Calculated properties

crystal; space group; case; method; remark; result; experimental value
chalcopyrite-type ZnGeP₂; -; -1.5% biaxial strain in the (110) plane; HSE06; -; computed VBM–CBM gap 1.9 eV; unstrained ZnGeP2 (chalcopyrite, I-42d): band gap 2.2 eV (298 K)
BiTe; F4̄3m, #216; -; PBEsol; -; E − E_rocksalt 330.2 meV per atom; -
C₁₃H₁₀N₄Te₅; C2, #5; +1.5% biaxial strain in the (010) plane, other dimensions held; r²SCAN+D4+SOC; doubtful; effective mass of electrons 2.85 m_e; -
IrRu₅; Cmmm, #65; at 9 GPa; r²SCAN; -; "largest Ru–ligand distance in the first coordination shell 2.672 angstrom; volume change -2.447 %"; -
NaAu₃ZrTe₄; Ima2, #46; -; PBEsol; doubtful; energy relative to the ordered P4̄3m structure 67.84 meV per atom; -
Cu2Sb-type MnAlGe; P4/nmm; -; PBEsol+DMFT; -; "largest screened d-shell local moment in the paramagnetic phase 1.803 Bohr magnetons; largest unscreened (instantaneous) d-shell local moment 2.487 Bohr magnetons"; -
HfTiZr2O2; P1; -; PBEsol; -; "density of states within about 0.4 eV of the Fermi energy 0.407 states/eV per atom; energy per atom referenced to the Pm-ordered phase with 46% unlike pairs -0.908 meV per atom"; -
NiSe₂; R3̄m, #166; -; rVV10; -; "volumetric mass density 5.767 g/cm³; ⟨dNN⟩ 2.433 angstrom; a 3.633 angstrom; avg. NN distance at the Se site (3 neighbors) 2.433 angstrom"; NiSe2 (Pa-3): density 6.7948 g/cm³ (300 K)
ordered Ge₀.₂Si₀.₈C; P3m1, #156; -; r²SCAN; -; "volumetric mass density 3.823 g/cm³; ⟨dNN⟩ 1.893 angstrom; a 3.108 angstrom; lattice constant c 12.72 angstrom; avg. NN distance at the Ge site (4 neighbors) 1.943 angstrom"; -
Cr2Ni3Ir3; Fmmm; -; PET-OMat-S (machine-learned potential); -; enthalpy of formation -0.1 eV/atom; -
TaNO; C2/m, #12; -0.8% biaxial strain in the (100) plane; HSE06; -; "a 13.11 angstrom; lattice parameter b 3.823 angstrom; lattice constant c 6.653 angstrom; volumetric mass density 8.790 g/cm³; ⟨dNN⟩ 1.936 angstrom; shortest O–neighbor distance in the first coordination shell 1.899 angstrom"; TaNO (C2/m): a = 12.931, b = 3.874, c = 6.698 Å (powder X-ray diffraction, on the paper's own axes)
TaTcIrAl; P4₂/mmc, #131; -; LDA (VWN); -; computed VBM–CBM gap 0.0 eV; -
Ta₄Al₂₃; P6₃/mmc, #194; -; SevenNet-0 (machine-learned potential); -; K0 95 GPa; -
K₂Pb₂AsP; R3m, #160; -; HSE06; -; effective mass of electrons 0.16 m_e; -
In₂F₃; C2/m, #12; -; PBEsol; -; "absorption edge at α = 10 μm⁻¹ 2.257 eV; reflectivity R(λ = 589 nm) 20.84 %; RI at 589 nm 2.625; optical constant k at λ = 589 nm 0.351; RI at 193 nm 1.241; optical constant k at λ = 193 nm 0.778"; -
Ti₃Sn; Pm3̄m, #221; +1.12% shear strain between [110] and [001]; LDA; doubtful; average Fermi velocity 1.993 10⁵ m/s; -
InSeO₃H; P1̄, #2; on the lattice of InSeO3F; B1WC; -; computed minimum direct band gap 3.731 eV; -
WAl₈; I4/mmm, #139; +2% biaxial strain in the (001) plane; r²SCAN; -; (001) out-of-plane strain -2.132 %; -
AgCu; P4/mmm, #123; -2% uniaxial strain along [100]; PBEsol; doubtful; "average Fermi velocity 11.44 10⁵ m/s; axial stress under uniaxial loading (tensile positive) -1.918 GPa"; -
BC8 Si; -; +1.2% uniaxial strain along [001]; MS0; -; V/N 18 Å³/atom; unstrained Si (Ia-3): volume 18.26 Å³/atom (diffraction)
Ti₂VAu; Ama2, #40; -; HSE06; without LO-TO splitting; ω_max(Γ) 356 cm-1; -
CrPd₂PtNi₄; P4/mmm, #123; -; PBEsol+DMFT; not the ground state; computed VBM–CBM gap 0.0 eV; -
triple perovskite Ba₃CoNb₂O₉; -; -; LDA; -; "density of states within about 0.4 eV of the Fermi energy 0.228 states/eV per atom; near-EF spin polarization -97.70 %; maximum local spin moment 2.531 Bohr magnetons"; ordered moment 1.02 μB (for Co, 0.244 K, neutron powder diffraction)
C₈H₄Cr₂S₈P₂; Cmce, #64; -; rVV10; -; K0 7 GPa; -